Simulation summary

At the DFT-LDA level, HgPb3S3Se (R3m) shows a mean atomic volume of 23.9 Å³ per atom.
According to r2SCAN meta-GGA, tetragonal Ge2 Hg1 Ni1 Y1 (No. 119) (under biaxial strain of +1.5% in the (001) plane) has a mean atomic volume of 18.9 Å³ per atom.
At the DFT-LDA level, MnTe2 (P-3m1) (remark: doubtful) shows a mean atomic volume of 22.6 Å³ per atom. As measured, MnTe2 (Pa-3) has a volume of 27.89 Å³/atom (diffraction).
At the DFT (PBEsol) level, cubic Hf1 Mg6 O8 (No. 225) shows a mean atomic volume of 10.5 Å³ per atom.
At the rSCAN level, trigonal C1 Nb2 (No. 164) (-3.6% uniaxial strain parallel to [0001]) shows a mean atomic volume of 13.8 Å³ per atom.
At the DFT (PBEsol) level, hexagonal S1 Ti2 (No. 194) shows a mean atomic volume of 15.5 Å³ per atom. Experimentally, S1 Ti2 (Pnnm) has a volume of 14.72 Å³/atom (diffraction).
At the rev-vdW-DF2 level, NbPt2Se3Te3 (P3m1) shows a mean atomic volume of 24.6 Å³ per atom.
At the r2SCAN meta-GGA level, orthorhombic As2 Cs1 Li4 Rb1 (No. 25) shows a mean atomic volume of 26.1 Å³ per atom.
According to DFT-LDA, rhombohedral Ge1 S3 Sn1 (No. 148) has a mean atomic volume of 21.0 Å³ per atom. Measurements on Ge1 S3 Sn1 (P21/c) find a volume of 24.47 Å³/atom (diffraction).
At the DFT (PBEsol) level, hexagonal Cu1 Ga1 S2 (No. 194) shows a mean atomic volume of 19.0 Å³ per atom. Experiment gives Cu1 Ga1 S2 (I-42d) a volume of 18.75 Å³/atom (diffraction).
According to PET-OMAD-S (machine-learned potential), monoclinic In1 Mg2 Na1 S3 Se1 (No. 8) has a mean atomic volume of 25.2 Å³ per atom.
At the HSE06 hybrid DFT level, orthorhombic Ga2 Ru1 (No. 70) (under biaxial strain of -1% in the (100) plane) shows a mean atomic volume of 13.8 Å³ per atom.
According to SevenNet-l3i5 (machine-learned potential), HgGaAlS3Se (P1) (-1% biaxial strain in the (010) plane) has a mean atomic volume of 24.1 Å³ per atom.
At the r2SCAN+SOC level, orthorhombic Au6 Nb2 Pb3 Ta1 (No. 65) shows a mean atomic volume of 20.4 Å³ per atom.
According to r2SCAN+rVV10, tetragonal Al1 Li1 Se2 (No. 115) has a mean atomic volume of 22.4 Å³ per atom.
According to MACE-MPA-0 (machine-learned potential), trigonal H1 Mg1 Sb1 Sr1 (No. 156) has a mean atomic volume of 23.1 Å³ per atom.
At the PET-OMat-S (machine-learned potential) level, Zn6SeS5 (P31m) shows a mean atomic volume of 20.8 Å³ per atom.
At the HSEsol level, orthorhombic Ag1 La1 Pd2 Pt2 (No. 44) shows a mean atomic volume of 17.9 Å³ per atom.
At the HSE06 hybrid DFT level, tetragonal Ga3 Pt1 Sr1 (No. 107) (pressure: 5 GPa) shows a mean atomic volume of 19.5 Å³ per atom.
According to SOGGA, rhombohedral Ca1 Cu2 Pd1 (No. 160) has a mean atomic volume of 18.1 Å³ per atom.
At the PET-MAD-S 1.6 (machine-learned potential) level, rhombohedral Al1 As1 P1 Sc1 (No. 160) (under biaxial strain of +1% in the (11-20) plane) shows a mean atomic volume of 24.8 Å³ per atom.
At the r2SCAN meta-GGA level, orthorhombic Al2 Cu1 Pt1 (No. 65) shows a mean atomic volume of 13.7 Å³ per atom.
According to SOGGA, orthorhombic Nb1 Zr3 (No. 25) has a mean atomic volume of 20.8 Å³ per atom.
At the AM05 level, TaW (Cmme) shows a mean atomic volume of 16.5 Å³ per atom.